When columbium (Nb) [#229] (6 GPa) is calculated with PBEsol, the volume is 17 Å³ per atom. Experiment gives Nb (Im-3m) at ambient pressure a volume of 17.98 Å³/atom (diffraction).

When vacancy-ordered double perovskite cesium chlorostannate is calculated with optB88-vdW, the volume is 31 Å³ per atom. In the lab, it shows a volume of 30.77 Å³/atom (diffraction).

When IrRh [#123] is calculated with PBEsol, the volume is 14 Å³ per atom.

When GaAlSb2 [P-4m2] (at 2 GPa) is calculated with PET-OMAD-S+D3(BJ) (machine-learned potential), the volume is 27 Å³ per atom.

When SeTe3Zn4 [#115] is calculated with PBEsol, the volume is 27 Å³ per atom.

When hexagonal close-packed zirconium (2 GPa) is calculated with PET-OMAD-S (machine-learned potential), the volume is 22 Å³ per atom. In the lab, Zr (P63/mmc) at ambient pressure shows a volume of 23.28 Å³/atom (diffraction).

When MgO [Fm-3m] (-1.5% biaxial strain in the (001) plane) is calculated with MACE-MPA-0 (machine-learned potential), the volume is 9 Å³ per atom. In experiments on unstrained MgO (Fm-3m), the volume is 9.35 Å³/atom (300 K, diffraction).

We ran PET-OMAD-S (machine-learned potential) on tantalum monophosphide (TaP) [#187] and found that its volume is 15 Å³ per atom.

When tetragonal lead(II) titanate (12 GPa) is calculated with PET-MAD-S 1.6 (machine-learned potential), the volume is 12 Å³ per atom. In experiments on PbTiO3 (P4mm) at ambient pressure, the volume is 12.68 Å³/atom (298 K, diffraction).

We ran r²SCAN on CHfNZr [#123] and found that its volume is 12 Å³ per atom.

When wurtzite InN [P63mc] is calculated with PET-OMAD-S (machine-learned potential), the volume is 16 Å³ per atom. In experiments on it, the volume is 15.39 Å³/atom (diffraction).

When CuAu-ordered AlGaN2 [#115] ((001) biaxial strain, ε = -1%) is calculated with PBE+D3, the volume is 11 Å³ per atom.

We ran r²SCAN on N2TaW [#187] and found that its volume is 10 Å³ per atom.

When alpha-trimagnesium diantimonide is calculated with PET-OMAD-S (machine-learned potential), the volume is 26 Å³ per atom. In experiments on Mg3Sb2 (P-3m1), the volume is 26.18 Å³/atom (diffraction).

When rock-salt sodium bromide ((110) biaxial strain, ε = -1.5%) is calculated with PET-MAD-S 1.6 (machine-learned potential), the volume is 26 Å³ per atom. In experiments on unstrained NaBr (Fm-3m), the volume is 26.64 Å³/atom (diffraction).

When L12 PdPt3 is calculated with EAM (force field), the volume is 15 Å³ per atom.